First-principles data

Calculations on Mg2MnO8V2 in No. 15 with PBE+U yield a formation energy of -2.55 eV/atom.
Calculations on ditungsten carbide in No. 60 (-0.8% uniaxial strain parallel to [001]) with GGA-PBEsol (remark: without LO-TO splitting) yield a highest zone-center phonon frequency of 760 cm-1.
With GGA-PBEsol, we obtain for S2SeZn3 in No. 156 a formation energy of -0.75 eV/atom.
Calculations on BaAl4 in I4/mmm with GGA-PBEsol yield a volume of 23.0 Å³/atom.
Calculations on chromium(III) selenide in No. 148 (+1.5% uniaxial strain parallel to [0001]) with GGA-PBEsol yield a mean transverse strain of -0.423 %.
Calculations on FeB2N3 in R32 (spins alternating (10-10) planes) with GGA-PBEsol yield a calculated band gap of 0.00 eV.
Calculations on As2Mg4Se in No. 187 with PET-OMat-S (machine-learned potential) yield a lowest optical phonon at the zone centre (negative if imaginary) of -32.09 cm⁻¹.
Calculations on Hf2TiSiO8 in I-4m2 with B3LYP yield a calculated band gap of 5.73 eV.
Calculations on BiO8Si2Ta in No. 119 with HSE06@PBE yield a calculated band gap of 3.12 eV.
With MACE-MPA-0 (machine-learned potential), we obtain for Nb in Im-3m a volume of 18.2 Å³/atom. Experimentally, it has a volume of 18.07 Å³/atom (diffraction).
With PET-MAD-S 1.6 (machine-learned potential), we obtain for cubic lanthanum titanium trioxide (+2.4% (001) biaxial strain) a volume of 12.5 Å³/atom. As measured, unstrained LaTiO3 (Pm-3m) has a volume of 12.05 Å³/atom (diffraction).
With LDA, we obtain for ordered Ga0.5Al0.5As in No. 156 (P3m1 atomic arrangement with 33% mixed pairs) (remark: doubtful: it includes the strain energy of another functional's geometry) a formation energy of -0.40 eV/atom.